DFT results

At the sX-LDA level, wurtzite cadmium telluride (+1% [0001] uniaxial strain) shows a volume per atom of 34 Å^3/atom. When unstrained CdTe (F-43m) is measured, the volume is 34.01 Å³/atom (diffraction).
According to PET-MAD-S 1.6 (machine-learned potential), CuFr$_4$Br$_3$ [Cmmm] has a volume per atom of 49 Å^3/atom.